Computed values

When CaIrO3 (Cmcm) is measured, the saturation moment per atom is 0.008 μB (polycrystal, 5 K, SQUID magnetometry). perovskite calcium iridate was studied in r2SCAN meta-GGA (remark: the magnetic order is undecided), where its largest atomic moment equals 0.47 μB, its magnetisation equals 0.20 T, its size of the spin polarisation at Fermi level equals 85 % and its lead of parallel spins over the best other order equals 16 meV per magnetic atom.
Within the study of a defect (r2SCAN, against HSE06's band edges), an Ag_{Si} center in 2H-silicon carbide [P63mc] is found to have a defect's formation energy in mid-gap, under the growth that favours it of 6.29 eV.
Within r2SCAN meta-GGA, the (131) face of Sc6N5 [C2/m] is found to have a work function of 2.5 eV.
lithium monoarsenide (LiAs) [P21/c] was studied in DD-r2SCANH with spin-orbit coupling, where its calculated band gap equals 1.1 eV.
A Cd_{i} center in ordered Hg0.5Cd0.5Te [P-4m2] was studied in a hydrogen-like model (on r2SCAN+rVV10's band mass) (remark: a hydrogen-like estimate), where its defect's donor level by DD-RSH-CAM, below the conduction-band bottom equals 0.00 eV and its defect's deepest level by DD-RSH-CAM, from the nearer band edge equals 0.01 eV.
La2ReO5 [I4/m] was studied in HSE06 hybrid DFT, where its calculated least direct gap equals 2.15 eV.
Within derived from HSE06, and from the study of doping limits (r2SCAN, against HSE06's band edges), Zn2AlO2N [Cmc21] is found to have a span between the two doping limits of 1.08 eV.
The (010) face of BaAg2GeTe4 [I222] was studied in the study of adsorption in HSE06 (starting from r2SCAN's structures), where its adsorption energy of CO by HSE06 equals -0.22 eV.
Within RPBE, Li2MgAg [F-43m] is found to have an adsorption energy of H by RPBE of -0.391 eV, an adsorption energy of CO by RPBE of -0.48 eV and an adsorption energy of H less that of CO by RPBE of 0.09 eV.
LiNi2Cu3 [P4mm] was studied in r2SCAN+rVV10, where its shear modulus equals 62 GPa and its Young's modulus equals 161 GPa.
RhPd3 [I4/mmm] was studied in r2SCAN meta-GGA, where its volume equals 15 Å³ per atom.
Within DFT-LDA, Sc15In16VS48 [P1] (remark: the magnetic order is undecided) is found to have a net moment of 0.0 μB per atom.
Within r2SCAN meta-GGA, SrFeIrO6 [P312] (remark: the crystal is unstable) is found to have an energy to give off O2 of -0.29 eV per molecule.
Within revTPSS, Sc4SiS3 [I4/mmm] is found to have a density of 3.47 g/cm³ and a states at Fermi level of 0.36 per eV per atom.
Within r2SCAN meta-GGA, HfZr2N4 [I-42d] is found to have a bulk modulus of 202 GPa.
Within r2SCAN meta-GGA, the (21-1) face of Lu7Bi8AlO32 [C2] is found to have a surface energy of 1.0 J/m².